Zr2Ni2Sb (space group P4/mbm), (101) surface, 9.6 Å film by DFT-PBEsol => electronic density of states near the Fermi level (within about 0.2 eV) 0.727 states/eV per atom
Ti6ZnTe2(10-10) slab (space group P-62m, hexagonal), 6.1 Å film by DFT-HSE06 => calculated VBM–CBM gap 0.00 eV
FeCo3 (space group Pm-3m) by RPA@PBEsol (remark: doubtful: it includes the strain energy of another functional's geometry) => mixing energy relative to Fe and Co in the Fm-3m structure -39.64 meV per atom
Co2ZrSi2 (space group I4/mmm, tetragonal), Mo-on-Co substitution, 1 in 10 by r²SCAN+rVV10 => electronic density of states near the Fermi level (within about 0.4 eV) 0.592 states/eV per atom
LiNiPO4 (space group Cmcm, orthorhombic), Sb-on-P substitution, 1 in 6 by DFT-HSE06 => calculated widest band gap in the vicinity of the Fermi level 4.465 eV, calculated HOMO-LUMO gap 4.465 eV, total magnetization of the cell 12 Bohr magnetons, largest on-site spin moment 1.762 Bohr magnetons; vs measured: undoped LiNiPO4 (Pnma): optical gap = 5.1 eV (powder, main absorption edge in diffuse reflectance)
LaCr6S8 (space group R-3, rhombohedral), Se-on-S substitution (3-fold site), 1 in 16 by vdW-DF-cx => electronic density of states near the Fermi level (within about 0.4 eV) 0.437 states/eV per atom
TiPt3Te8 (space group P-3m1, trigonal), Sb-on-Pt substitution (site 1 of 2), 1 in 12 by rVV10 => electronic density of states near the Fermi level (within about 0.4 eV) 0.535 states/eV per atom
Ti3Ni4 (space group R-3), Zr substituting for Ni (8-fold site), 12.5% Zr by DFT (LDA) => electronic density of states near the Fermi level (within about 0.4 eV) 1.085 states/eV per atom
Ge7Si7C2 (space group Cm, monoclinic), neutral interstitial Si, 32-atom cell, from the pure elements by optB88-vdW (remark: doubtful: it includes the strain energy of another functional's geometry) => defect formation enthalpy ΔHf 1.69 eV
La9In3N2 (space group P-3m1, trigonal), neutral interstitial La, 28-atom cell, from the pure elements by DFT-HSE06 (remark: doubtful: it includes the strain energy of another functional's geometry) => defect formation enthalpy ΔHf 3.11 eV
Th2S2SeH2 (space group R-3m, rhombohedral), 2D sheet, 1 layer by r²SCAN+D3(BJ) => EA 4.39 eV
FeSn4(101) slab (space group P4/mcc, tetragonal), 4.2 Å film by DFT-HSE06 => calculated VBM–CBM gap 0.00 eV
NaTaN2(110) slab (space group I-42d, tetragonal), 3.8 Å film by DFT-HSE06 => calculated VBM–CBM gap 1.90 eV
Cs2TlMnCl6 (space group Fm-3m, cubic) by PET-OMat-S (machine-learned potential) => polycrystalline shear modulus in the Voigt-Reuss-Hill approximation 5.51 GPa, Young's modulus (Voigt–Reuss–Hill average) 15.01 GPa, c11 23.63 GPa, c12 15.61 GPa, c44 6.81 GPa, Poisson's ratio from the Hill-averaged bulk and shear moduli 0.363
FrTlCl3 (space group Fm-3m), (110) surface, 15.6 Å film by DFT-HSE06 => ionization potential (IP) 6.71 eV
In6AlP6Sb (space group R3m, rhombohedral), neutral In vacancy (site 3 of 6), 42-atom cell by DFT-HSE06 (remark: doubtful) => total magnetization of the cell 0.500 Bohr magnetons, largest on-site spin moment 0.070 Bohr magnetons
SrLaNiO4 (space group Cmcm), Ti substituting for La, 1 in 4 by DFT-PBEsol (remark: doubtful) => substitution energy 1.51 eV
K4Ru2OCl10 (space group I4/mmm, tetragonal), Se-on-Cl substitution (1-fold site), 1 in 20 by DFT-PBEsol (remark: doubtful: it relaxed to a cell whose proportions differ from the given one's by over 8%) => substitution energy 2.25 eV
VWMoGe6(100) slab (space group Fmm2, orthorhombic), 9.3 Å film by r²SCAN+rVV10 => electronic density of states near the Fermi level (within about 0.2 eV) 0.555 states/eV per atom, spin polarisation of the electronic states near the Fermi level -2.71 %, largest on-site spin moment 2.304 Bohr magnetons
LiMgN (space group F-43m), (110) surface, 5.3 Å film by DFT-r2SCAN => calculated lowest direct bandgap 1.455 eV; vs measured: bulk LiMgN (alloy, Fm-3m): band gap = 3.3 eV
LuBiO2(11-20) slab (space group R-3m, rhombohedral), 3.4 Å film by vdW-DF-cx => electronic density of states near the Fermi level (within about 0.2 eV) 0.332 states/eV per atom
Zr3GaO (space group Cmcm, orthorhombic), neutral O vacancy, 30-atom cell, from the pure elements by DFT-PBEsol => defect formation enthalpy ΔHf 6.01 eV
Mo2RuAl5 (space group P4/mmm, tetragonal), neutral Al on the Mo site (next to 12 Al), 32-atom cell by DFT-HSE06 => electronic density of states near the Fermi level (within about 0.4 eV) 0.424 states/eV per atom
SnGe2Si4 (space group P1, triclinic) by DFT (LDA) => electronic density of states near the Fermi level (within about 0.4 eV) 0.100 states/eV per atom
K4CuAgSbBi (space group Cm, monoclinic) by DFT-HSE06 => calculated VBM–CBM gap 1.54 eV
Fe2Ni3Cu (space group P4/mmm) by DFT-PBEsol => electronic density of states near the Fermi level (within about 0.2 eV) 0.750 states/eV per atom, spin polarisation of the electronic states near the Fermi level -38.07 %, largest on-site spin moment 2.547 Bohr magnetons
V4Mo3Co (space group P4/mmm, tetragonal), Mn-on-Mo substitution (8-fold site), 1 in 12 by DFT-r2SCAN (remark: doubtful: it includes the strain energy of another functional's geometry) => substitution energy 0.26 eV
chalcopyrite ZnSnAs2 (space group I-42d, tetragonal), Pt-on-Zn substitution, 1 in 8 by DFT-r2SCAN => calculated HOMO-LUMO gap 0.000 eV
La2Y3(0001) slab (space group R-3m, rhombohedral), 14.5 Å film by DFT-PBEsol => WF 3.55 eV
BeZnS2, film, in (11-20) orientation,, about 7 Å thick ({110} on the underlying cubic axes), with Se for the outermost S by DFT (LDA) => ionization potential (IP) 6.37 eV
Ni2Cu5Al (space group Pbam, orthorhombic) by DFT-PBEsol => electronic density of states near the Fermi level (within about 0.4 eV) 0.343 states/eV per atom
Ti4TaRu5 (space group P4/mmm, tetragonal) by MACE-MPA-0 (machine-learned potential) => bulk elastic modulus 229 GPa